Compound & Space group & Case & experimental value & Theory & Remark & Result \\
\hline
zinc blende indium(III) nitride & - & substitutional P on the N site, on 1 of 16 sublattice sites & - & DFT-r2SCAN & - & lattice constant a 5.052 Å; mean distance from the doped site to its 4 nearest neighbours 2.451 Å; change in volume per atom 3.217 % \\
Ti2Al5 & I4/mmm & neutral Al interstitial, 35-atom cell & - & DFT-PBEsol & - & density of states within about 0.4 eV of the Fermi level 0.641 states/eV per atom \\
Fe$_2$MnGeN & #140 & (100) slab, 5.1 Å slab & - & PBEsol+DMFT & not the ground state & largest lasting moment of a d shell in the paramagnet 2.513 μB; largest instantaneous moment of a d shell 2.955 μB \\
Sc2BiTe & R-3m & neutral Bi vacancy, 28-atom cell & - & DFT-r2SCAN & - & mean outward shift of the defect site's first shell of neighbours 0.022 Å; largest shift of a host atom 0.053 Å \\
copper disulphide & #166 & - & CuS2 (P21): volume = 15.50 Å³/atom (293 K, diffraction) & PET-OMAD-S (machine-learned potential) & - & volume 17 Å³ per atom \\
Al$_2$B$_2$P$_3$As & #156 & (11$\bar{2}$0) slab, 3.5 Å slab & - & DFT-r2SCAN & - & electron affinity 4.1 eV \\
Ge$_3$Si$_2$ & #141 & neutral vacant Ge site (next to 4 Ge), 30-atom cell, Si-rich growth conditions & - & rSCAN & doubtful: it includes the strain energy of another functional's geometry & formation energy 3.1 eV \\
hafnium zirconium titanium sulfide (HfZrTiS₆) & - & substitutional Cl impurity at the S site (next to 2 Hf and 1 Zr) in a sheet, with 3.33% chlorine & - & DFT-HSE06 & doubtful & calculated widest gap near the Fermi level 1.145 eV \\
Zn$_6$S$_5$Se & #21 & - & - & PET-OMAD-S (machine-learned potential) & - & bulk modulus 73 GPa \\
KLiNb$_2$O$_6$ & #146 & - & - & rMGGAC & doubtful & electron effective mass 2.23 electron masses \\
Sn$_2$BiSbTe$_5$ & #8 & (010) slab, 9.3 Å slab & - & DFT-r2SCAN & - & calculated smallest direct gap 0.217 eV \\
Sn$_5$SiN$_8$ & #6 & - & - & MACE-MPA-0 (machine-learned potential) & - & formation energy 0.1 eV per atom \\
K$_2$AgCoH$_6$ & #164 & neutral Co self-interstitial, 30-site supercell & - & DFT-HSE06 & - & calculated widest gap near the Fermi level 1.346 eV; calculated gap between filled and empty levels 0.344 eV; net spin moment of the cell 3 μB; largest spin moment on one atom 1.454 μB \\
Ru$_4$SbAs$_3$S$_4$ & #1 & - & - & DFT-HSE06 & - & calculated band gap 1.7 eV \\
Ba$_3$As & #166 & (11$\bar{2}$0) slab, 9.2 Å slab & - & MS-PBEl & - & density of states within about 0.2 eV of the Fermi level 1.106 states/eV per atom \\
Cu$_2$HgSiS$_2$Se$_2$ & #42 & (110) slab, 13.9 Å slab & - & DFT-r2SCAN & - & ionization energy 5.6 eV \\
Hf$_2$Mn$_3$Fe & #166 & neutral Hf antisite on the Fe site, 24-site supercell & - & HSE12 & - & spin polarisation near the Fermi level -4.36 %; net spin moment of the cell 34.32 μB; largest spin moment on one atom 3.476 μB \\
24R-SiC & R3m & W substituting for Si (site 4 of 8), 12.5% W & - & vdW-DF2 & doubtful & net spin moment of the cell 0.000 μB \\
KTiS2 & R3m & (11-20) surface, 5.3 Å film & - & DFT-PBEsol & - & surface energy 0.4 J/m² \\
rhombohedral barium titanium oxide & - & substitutional Rb on the Ba site, on 1 of 9 sublattice sites & - & DFT-r2SCAN & doubtful & net spin moment of the cell 1 μB \\
MnPt3Cu & Cmcm & (010) surface, 9.2 Å film & - & r2SCAN+rVV10 & not the ground state & magnetic moment 0.9 μB per atom \\
CaAu2Si2 & I4/mmm & (100) surface, 12.9 Å film & - & vdW-DF3-opt2 & doubtful: it includes the strain energy of another functional's geometry & surface energy 1.1 J/m² \\
Hf4S3Se4Te & P3m1 & - & - & r2SCAN+SOC & - & density of states within about 0.4 eV of the Fermi level 0.185 states/eV per atom \\
Y$_2$CoPtC & #123 & substitutional Ni on the Co site, on 1 of 6 sublattice sites & - & DFT-PBEsol & - & density of states within about 0.4 eV of the Fermi level 0.485 states/eV per atom \\
BaPtSi$_3$ & #107 & (100) slab, 11.0 Å slab & - & DFT-PBEsol & - & work function 3.6 eV \\
AuTlS2 & P4/mbm & (100) surface, 7.4 Å film & - & vdW-DF3-opt2 & - & electron affinity 5.1 eV \\
CoRuPt2Ni3 & Imm2 & - & - & DFT-PBEsol & - & volume 12 Å³ per atom \\
Nb2Ru & I4/mmm & - & - & MACE-MPA-0 (machine-learned potential) & without LO-TO splitting & highest zone-center phonon 248 cm⁻¹ \\
Cs2NbBr2I4 & C2/m & - & - & TASK & - & density of states within about 0.2 eV of the Fermi level 0.702 states/eV per atom \\
InNiF$_6$ & #148 & - & - & DFT (LDA) & - & largest spin moment on one atom 0.755 μB \\
Mg$_2$NiAl$_3$ & #194 & neutral vacant Ni site, 36-site supercell & - & HSE12 & - & density of states within about 0.4 eV of the Fermi level 0.254 states/eV per atom \\
CsBi$_2$F$_7$ & #65 & (100) slab, 7.3 Å slab & - & DFT-HSE06 & - & calculated smallest direct gap 5.064 eV \\